First-principles data

With DFT-HSE06, we obtain for SrRh2O4 (#62) a calculated Eg of 2.48 eV.
Calculations on Na5Ca7Co4N12 (#6) with DFT-r2SCAN yield an energy above the lowest-energy combination of other phases of 35 meV/atom and a crystal binding energy relative to isolated atoms of 3.96 eV atom⁻¹.
Calculations on the (11-22) surface of Na2Te (P63/mmc) (against: water) with band alignment in DD-RSH-CAM (as a correction to r²SCAN+rVV10) yield an energy offset E_CBM − E(H⁺/H₂) at pH 7 (DD-RSH-CAM, vacuum scale) of 1.85 eV, a VBM depth below the O₂/H₂O level at pH 7 (DD-RSH-CAM) of 0.41 eV and a limiting driving force for water splitting at pH 7 (DD-RSH-CAM) of 0.41 eV.
With RPBE, we obtain for a (101)-oriented CuZn2AlS4 surface (#121) a RPBE E_ads(H2O, molecular) of -0.63 eV.
With r²SCAN+U, we obtain for LiSr7Cu16O24 (Pmm2) a calculated Eg of 0.00 eV.
Calculations on a (101)-oriented Li3In7P8 surface (#119) with r²SCAN+rVV10 (remark: may be polar) yield a surface energy γ of 0.80 J m⁻².
With DFT-r2SCAN, we obtain for Li2CuAl3Ge6N12 (#7) a formation energy from the elements of -0.65 eV atom⁻¹.
With DFT-r2SCAN, we obtain for the (101) surface of VNi14Si (P4/mmm) a r2SCAN-calculated energy of nondissociative adsorption of NH3 of -1.21 eV.
With r²SCAN+rVV10, we obtain for a (21-31)-oriented Th5Bi3 surface (#193) a surface energy γ of 1.14 J m⁻².
With DFT-HSE06, we obtain for BaSrSF2 (#156) a calculated Eg of 3.79 eV.
With RPBE, we obtain for a (001)-oriented Ir2Ga2Al surface (#139) a ΔE_CO* (RPBE) of -0.81 eV.
Calculations on NaNb6Ge6Sb6 (Amm2) with r²SCAN+rVV10 yield a crystal elongation from the Wulff construction of 1, a Wulff shape flatness of 2.33, a dominant facet family's share of the equilibrium crystal shape (ECS) area of 49 %, a surface energy weighted by Wulff facet area fractions of 1.02 J m⁻², an E_f of a 5 nm nanoparticle of -0.188 eV atom⁻¹ and a sphericity of the Wulff shape of 0.81.
Calculations on BaLuHO2 (P212121) with r²SCAN+U ΔSCF, scaled to measurement (remark: in a strongly distorted host) yield an estimated E_abs (Ce³⁺, lowest 4f→5d) of 2.32 eV.
With DFT-r2SCAN, we obtain for Ni2SiP (#11) a magnetization M of 0.00 μ_B/atom.
Calculations on a (011)-oriented Cs3MoO5 surface (#72) with the study of adsorption in HSE06 (starting from r²SCAN's structures) yield an adsorption energy E_ads of H at the HSE06 level of -2.80 eV.
With DFT-r2SCAN, we obtain for a (210)-oriented Fe8Ga surface (#139) a surface energy γ of 2.31 J m⁻².
Calculations on AgIrS2 (R-3m) with r²SCAN+rVV10 yield a volume of 19.4 A^3/atom.
With DFT-HSE06, we obtain for NaBiTiO4 (#57) a calculated Eg (direct) of 3.98 eV.
With DFT-r2SCAN, we obtain for Hf2Zr4Pb2SnC4 (#187) a mass per unit volume of 9.49 g cm⁻³, an energy above the lowest-energy combination of other phases of 24 meV/atom, a crystal binding energy relative to isolated atoms of 6.58 eV atom⁻¹ and a D(EF) of 0.25 per eV per atom.
With G0W0 from r²SCAN, before the exciton, we obtain for lanthanum orthotellurate (#150) a calculated QP gap Eg (G₀W₀, no e–h interaction) of 5.55 eV.
With DFT-r2SCAN, we obtain for B2 rhodium aluminide (#221) a formation energy from the elements of -1.17 eV atom⁻¹. Measurements on it find a formation enthalpy of -212.7 kJ/mol (powder, direct synthesis calorimetry).
With the study of a defect (r²SCAN, against HSE06's band edges), we obtain for O vacancy in Sr2MgTeO6 (I4/m) a defect formation enthalpy at mid-gap EF under the growth conditions most favourable to the defect of 1.49 eV.
Calculations on BaSr2La3Te6 (P-4m2) with r²SCAN+rVV10 yield a γ (most stable face and termination) of 0.44 J m⁻² and a WF of the most easily formed facet in its most stable termination of 2.15 eV.
With DFT-r2SCAN, we obtain for CdInO2 (#166) a formation energy from the elements of -1.22 eV atom⁻¹.